Computed values

Task: estimate the AM05 result for tetragonal Ti2WCu (No. 123).
Answer: density of states within about 0.2 eV of the Fermi level 0.989 states/eV per atom and mean Fermi velocity 3.306 10⁵ m/s

Q: What does r2SCAN give for trigonal Sn2GeSi (No. 156) (-0.75% (11-20) biaxial strain)?
A: The density of states within about 0.2 eV of the Fermi level is 0.204 states/eV per atom, the mean Fermi velocity is 4.386 10⁵ m/s, the energy relative to the unstrained cell is 1.057 meV/atom and the mean in-plane stress, positive in tension is -0.771 GPa.

In experiments on Fe3N (P6322), the ordered moment is 2.2 μB (powder, for Fe, 4.2 K, time-of-flight neutron diffraction).
Task: estimate the HSE06 result for ε-triiron nitride.
Answer: density of states within about 0.2 eV of the Fermi level 0.280 states/eV per atom, spin polarisation near the Fermi level -46.21 % and largest spin moment on one atom 3.271 μB

Q: What does vdW-DF3-opt1 give for tetragonal aluminium (No. 139)?
A: The density of states within about 0.2 eV of the Fermi level is 0.438 states/eV per atom.

Q: What does r2SCAN-L give for cubic Ba4C3F (No. 221)?
A: The density of states within about 0.2 eV of the Fermi level is 1.548 states/eV per atom.

Q: What does WC give for tetragonal Ta4CoSi (No. 97)?
A: The density of states within about 0.2 eV of the Fermi level is 0.902 states/eV per atom.

Task: estimate the r2SCAN result for MoRuP (P-62m) (remark: doubtful: the average over energy may be far from the value at the Fermi level itself, and can even change the other way).
Answer: density of states within about 0.2 eV of the Fermi level 0.915 states/eV per atom

Q: What does r2SCAN+rVV10 give for ScFe (Pm-3m)?
A: The density of states within about 0.2 eV of the Fermi level is 1.482 states/eV per atom, the mean Fermi velocity is 3.021 10⁵ m/s, the spin polarisation near the Fermi level is -65.47 % and the largest spin moment on one atom is 2.624 μB.

Q: What does AM05 give for BaNbNiAs2 (I-4m2)?
A: The density of states within about 0.2 eV of the Fermi level is 0.785 states/eV per atom.

Q: What does LDA give for orthorhombic RuAl7 (No. 65)?
A: The density of states within about 0.2 eV of the Fermi level is 0.461 states/eV per atom.

Task: estimate the AM05 result for tetragonal V2Ru3Zn (No. 123) (uniaxially strained by -0.8% along [001]).
Answer: density of states within about 0.2 eV of the Fermi level 0.672 states/eV per atom

Task: estimate the r2SCAN+D3(BJ) result for orthorhombic Sc2GaP (No. 63) (+1% (001) biaxial strain).
Answer: density of states within about 0.2 eV of the Fermi level 0.479 states/eV per atom